DFT results

At the MACE-MPA-0 (machine-learned potential) level, AlGa3PAs2Sb [Cm] shows an average volume per atom of 24.2 Å3/atom.
At the DFT-PBEsol level, silver substituting for copper (Ag_Cu) in trigonal CuAl2 (copper dialuminide) [P-3m1] (1 out of 9) shows an a of 2.855 Å, a c-axis lattice parameter of 6.199 Å, an average of the 12 shortest interatomic distances from the doping site of 2.751 Å and a volume change per atom of 1.468 %.
At the GFN1-xTB (tight binding) level, monoclinic IrPtCo2Ni4Si8 [Cm] (remark: doubtful: it relaxed to a cell whose proportions differ from the given one's by over 8%) shows a modulus of rigidity (Hill average) of 50.77 GPa, a Young's modulus (Voigt–Reuss–Hill average) of 134.4 GPa, a highest phonon frequency at q = 0 for the cell used in the calculation of 368.3 1/cm and an energy of mixing ΔE_mix (reference states: IrCoNi2Si4 and PtCoNi2Si4, both in space group Pm) of -5.113 meV per atom.
When the (110) surface of GaAs (F-43m) is measured, the ionisation energy is 5.4 eV (single crystal, (110) face, cleaved surface, photoelectric yield spectra). According to DFT-HSE06, a (110)-oriented surface of zinc blende gallium monoarsenide (thickness t = 22.0 Å) has an IP of 5.29 eV.
At the DFT-PBEsol level, a (100)-oriented surface of orthorhombic ordered GaSe0.5S0.5 [Pmn21] (thickness t = 9.3 Å) shows a surface energy of 0.59 J/m2.
At the PBE+D3(BJ) level, a 2D sheet of monoclinic GeP (germanium monophosphide) [C2/m] (2 layers thick) shows an IP of 4.95 eV.
At the PET-MAD-S 1.6 (machine-learned potential) level, the (010) surface of PtPdSi2 [Pmc21] (18.0 Å film) shows a surface energy of 2.03 J/m2.
According to DFT-PBEsol, a (11-20)-oriented surface of rhombohedral ordered Si0.5Ge0.25Sn0.25 [R3m] (H-terminated 4.1 Å slab) has a centre-to-centre vertical distance between the film's highest and lowest atoms other than hydrogen of 2.171 Å and a minimum interatomic distance excluding H atoms of 2.349 Å.
In experiments on Ga (Cmce), the mean surface energy is 0.77 J/m² (293 K). At the PBE+D3(BJ) level, a (010)-oriented surface of α-elemental gallium (thickness t = 7.7 Å) (remark: doubtful: it includes the strain energy of another functional's geometry) shows a surface energy of 0.98 J/m2.
In experiments on NbSe2 (P63/mmc), the work function is 5.9 eV. According to PBE+D3(BJ), a 2D sheet of hexagonal NbSe2 (niobium(IV) selenide) [P63/mmc] (3 layers thick) has an E_vac − EF of 5.59 eV.
According to vdW-DF-cx, a 2D sheet of trigonal HfSSe [P3m1] (3 layers thick) (remark: doubtful) has an IP of 5.43 eV.
At the DFT (LDA) level, a neutral boron interstitial (B_i) in rhombohedral Mo2CB [R-3m] (28-atom supercell) shows an average DOS within approximately ±0.4 eV of the Fermi level of 0.488 states/eV per atom.